{"compound": "CoSbO4", "space_group": "Imma", "method": "HSE03", "calculated smallest direct gap [eV]": 3.408}
{"compound": "hexagonal diamond silicon", "space_group": "P63/mmc", "system": "(10-10) surface plane, 13.3 Å slab, dangling bonds saturated with H", "experimental value": "bulk Si (phase not stated): smallest direct gap 3.4 eV (4.2 K, at the Γ point)", "method": "DFT (PBE)", "calculated smallest direct gap [eV]": 0.710}
{"compound": "TaIrSi2", "space_group": "Pmn21", "system": "(100) surface, 4.1 Å film", "method": "DFT (PBE)", "calculated smallest direct gap [eV]": 0.308}
{"compound": "epsilon-gallium(II) telluride", "space_group": "P-6m2", "system": "2D slab, 1-layer-thick film", "experimental value": "GaTe (P63/mmc): smallest direct gap 1.45 eV (film, optical transmission)", "method": "PBEsol+D3", "calculated smallest direct gap [eV]": 2.010}
{"compound": "Ba2K5Sb3", "space_group": "I4/mmm", "method": "HSEsol", "calculated smallest direct gap [eV]": 1.054}
{"compound": "Al5PAs4", "space_group": "R3m", "system": "(11-20) surface plane, 6.0 Å thick", "method": "DFT (PBE)", "calculated smallest direct gap [eV]": 0.374}
{"compound": "PtK2H4", "space_group": "I4/mmm", "system": "(1 0 0) surface plane, 11.3 Å thick", "method": "DFT (PBE)", "calculated smallest direct gap [eV]": 2.683}
{"compound": "Pb5S4Te", "space_group": "C2/m", "method": "hybrid DFT (HSE06)", "calculated smallest direct gap [eV]": 1.054}
{"compound": "ZnMgSSe", "space_group": "R3m", "method": "DFT (PBE)", "calculated smallest direct gap [eV]": 1.646}
{"compound": "defect stannite zinc indium selenide", "system": "(1 0 1) surface plane, 10.2 Å thick", "experimental value": "ZnIn2Se4 (I-42m): band gap 2.0 eV (film, 295 K, optical absorption)", "method": "DFT (r2SCAN)", "calculated smallest direct gap [eV]": 1.460}
{"compound": "AlGaO3", "system": "(100)-oriented film, about 12 Å thick, orientation given in the ordered crystal's axes, with indium in place of the outermost aluminum", "method": "DFT (PBE)", "calculated smallest direct gap [eV]": 2.436}
{"compound": "Sn3S2Se4", "space_group": "Cm", "system": "2D slab, 2-layer", "method": "HSE06@PBE", "calculated smallest direct gap [eV]": 1.356}
{"compound": "B1 barium sulphide", "experimental value": "smallest direct gap 3.94 eV (NaCl type, single crystal, 2 K, direct gap at X point)", "method": "DFT (PBE)", "calculated smallest direct gap [eV]": 2.317}
{"compound": "Sn2SSe3", "space_group": "Pc", "system": "2D slab, 2-layer", "method": "HSE06@PBE", "calculated smallest direct gap [eV]": 1.556}
{"compound": "cinnabar mercuric telluride", "system": "(10-10) surface plane, 13.7 Å thick", "experimental value": "bulk HgTe (F-43m): band gap 0 eV (a semimetal, at an unstated temperature)", "method": "HSE06@PBE", "calculated smallest direct gap [eV]": 1.264}
{"compound": "Al2Ga2InAs5", "space_group": "Cm", "method": "DFT (LDA)", "calculated smallest direct gap [eV]": 0.715}
{"compound": "pyrite-type OsS2", "space_group": "Pa-3", "system": "(001) surface, 8.4 Å film", "method": "DFT (PBEsol)", "calculated smallest direct gap [eV]": 0.502}
{"compound": "δ-zinc dichloride", "system": "(0 1 0) surface plane, 7.8 Å thick", "method": "HSE06@PBE", "calculated smallest direct gap [eV]": 5.278}
{"compound": "germanium-III", "system": "(0 0 1) surface plane, 3.6 Å slab, dangling bonds saturated with H", "method": "HSE06@PBE", "calculated smallest direct gap [eV]": 3.538}
{"compound": "Ge2BiSbTe5", "space_group": "Cm", "system": "(0 1 0) surface plane, 9.1 Å thick", "method": "DFT (PBEsol)", "calculated smallest direct gap [eV]": 0.159}
{"compound": "HfNCl", "space_group": "Pmmn", "system": "sheet, 1 layer", "experimental value": "bulk HfNCl (R-3m): smallest direct gap 4.0 eV (powder, optical spectroscopy)", "method": "HSE03", "calculated smallest direct gap [eV]": 3.059}
{"compound": "GeO2 (germanium oxide)", "space_group": "P43212", "system": "(0 0 1) surface plane, 5.5 Å thick", "experimental value": "bulk GeO2 (rutile, P42/mnm): band gap 4.6 eV (single crystal, spectroscopic ellipsometry)", "method": "HSE06@PBE", "calculated smallest direct gap [eV]": 3.736}
{"compound": "CdCaGeP2", "space_group": "P63mc", "system": "(11-20) surface plane, 7.9 Å thick", "method": "PBE0+D3(BJ)-ATM", "remark": "doubtful: the step to a band edge, which was taken from another method's bands, may not hold here", "calculated smallest direct gap [eV]": 1.033}
{"compound": "Janus SnSSe", "space_group": "P3m1", "method": "PBE+D3(BJ)", "calculated smallest direct gap [eV]": 1.233}